Calculated properties

Q: What does PET-MAD-S 1.6 (machine-learned potential) give for CdAlF6 (No. 148)?
A: The shear modulus (VRH average) is 19.53 GPa, the Hill Young's modulus E_H is 45.15 GPa, the C11 is 44.82 GPa, the C12 is -5.72 GPa, the C13 is 19.71 GPa and the C33 is 60.52 GPa.

Task: estimate the WC result for ZrRh2Pd (P4/mmm).
Answer: density of states N(E) averaged over approximately E_F ± 0.2 eV 0.938 states/eV per atom and mean carrier speed at the Fermi energy 3.740 10⁵ m/s

Task: estimate the r²SCAN result for LaPd2Ga3 (No. 191).
Answer: formation energy -0.8 eV/atom

Task: estimate the HSE result for Ba2SrRuO6 (No. 87) (remark: not the ground state).
Answer: net magnetization 0.2 μB/atom

Task: estimate the GGA-PBEsol result for Cd2HgZnS4 (No. 160).
Answer: formation energy -0.6 eV/atom

Task: estimate the GGA-PBEsol result for Ta6C5 (No. 12) ((001) plane strained biaxially by -1%).
Answer: frequency of the lowest Γ-point optical mode (negative values denote imaginary frequencies) 128.3 cm-1

Q: What does GGA-PBEsol give for Sc2GaAlN4 (P4/mmm) (at 4.5 GPa)?
A: The frequency of the lowest Γ-point optical mode (negative values denote imaginary frequencies) is 128.9 cm-1.

Task: estimate the GGA-PBEsol result for Hg2PbGeP4 (No. 82) (remark: without LO-TO splitting).
Answer: highest-frequency Γ mode without LO–TO splitting 345 cm-1

Q: What does TASK give for LiRhS2 (P-3m1)?
A: The m_e* is 0.63 m_e.

Task: estimate the PET-MAD-S 1.6+D3(BJ) (machine-learned potential) result for BiAs2PS6 (No. 6).
Answer: highest Gamma-point phonon wavenumber of the calculated cell 460.2 cm-1

Task: estimate the LDA result for AlBrI2 (P-1).
Answer: frequency of the lowest Γ-point optical mode (negative values denote imaginary frequencies) 22.44 cm-1

Task: estimate the PET-OMAD-S (machine-learned potential) result for YScV2O8 (No. 119).
Answer: atomic volume 12 Å^3/atom

In the lab, K2CO3 (P21/c) shows a volume of 15.71 Å³/atom (diffraction).
Q: What does PET-MAD-S 1.6 (machine-learned potential) give for K2CO3 (P63/mcm)?
A: The atomic volume is 15 Å^3/atom.

Q: What does r2SCAN+D3(BJ)-ATM give for Al6Si5 (No. 167)?
A: The calculated lowest direct band-gap energy E_dir is 1.120 eV.

Q: What does r²SCAN give for Ca2AuAg (No. 225)?
A: The atomic volume is 24 Å^3/atom.

Task: estimate the GGA-PBEsol result for CsRbSbF5 (No. 38) ((100) plane strained biaxially by -1.6%).
Answer: atomic volume 20 Å^3/atom